Li2BaTiS4 [I-42m] by r2SCAN meta-GGA => average volume per atom 23.1 Å^3/atom
hexagonal Zr$_{6}$CoGe$_{2}$ [P$\bar{6}$2m] by r2SCAN meta-GGA => average volume per atom 19.6 Å^3/atom
Sr2ScRh4As3 [P-4m2] by r2SCAN meta-GGA => average volume per atom 19.0 Å^3/atom
orthorhombic Y$_{2}$AuIn [Amm2] by r2SCAN meta-GGA => average volume per atom 25.8 Å^3/atom
tetragonal Ni$_{9}$ZnSi$_{2}$ [P4/mmm] by r2SCAN meta-GGA => average volume per atom 10.6 Å^3/atom
YAl4 [Imma] by r2SCAN meta-GGA => average volume per atom 18.9 Å^3/atom
rhombohedral CaSiCl [R$\bar{3}$m] by r2SCAN+rVV10 => average volume per atom 24.1 Å^3/atom
orthorhombic La$_{2}$YSn$_{7}$ [Cmmm] by r2SCAN meta-GGA => average volume per atom 28.3 Å^3/atom
KBiHgSe3 [P21/m] by r2SCAN+rVV10 => average volume per atom 30.3 Å^3/atom
triclinic FrZnVP$_{6}$O$_{18}$ [P1] by r2SCAN+U => average volume per atom 15.0 Å^3/atom
monoclinic copper(II) bisulfate [P2$_{1}$/c] by r2SCAN+U => average volume per atom 11.4 Å^3/atom
orthorhombic LaCeSi$_{3}$ [Cmcm] by r2SCAN meta-GGA => average volume per atom 22.6 Å^3/atom
orthorhombic SmEuCuS$_{3}$ [Pnma] by r2SCAN meta-GGA => average volume per atom 21.9 Å^3/atom
BaIrAsF [P4/nmm] by r2SCAN meta-GGA => average volume per atom 20.3 Å^3/atom
orthorhombic Rb$_{5}$O$_{2}$I [Cmcm] by r2SCAN+rVV10 => average volume per atom 33.2 Å^3/atom
monoclinic TlBa$_{6}$Te$_{2}$I$_{3}$ [C2/m] by r2SCAN+rVV10 => average volume per atom 44.3 Å^3/atom
tetragonal Ti$_{5}$GaTe$_{2}$ [I4/mcm] by r2SCAN meta-GGA => average volume per atom 17.5 Å^3/atom
orthorhombic Li$_{3}$Cu$_{2}$F$_{7}$ [Cmc2$_{1}$] by r2SCAN meta-GGA => average volume per atom 10.1 Å^3/atom
orthorhombic BaAu$_{10}$In$_{2}$ [Fmmm] by r2SCAN meta-GGA => average volume per atom 20.6 Å^3/atom
LaScCu2 [R-3m] by r2SCAN meta-GGA => average volume per atom 21.8 Å^3/atom
monoclinic C$_{12}$H$_{12}$Cl$_{2}$N$_{4}$O$_{4}$Pd [Cc] by r2SCAN+rVV10 => average volume per atom 10.8 Å^3/atom
Sc2Mn3Co [Cmcm] by r2SCAN meta-GGA => average volume per atom 15.7 Å^3/atom
monoclinic Sm$_{3}$SbO$_{3}$ [C2/m] by r2SCAN meta-GGA => average volume per atom 20.0 Å^3/atom; vs experimental value: volume = 19.74 Å³/atom (293 K, diffraction)
triclinic C$_{18}$H$_{14}$ClNO$_{4}$ [P$\bar{1}$] by r2SCAN+rVV10 => average volume per atom 9.7 Å^3/atom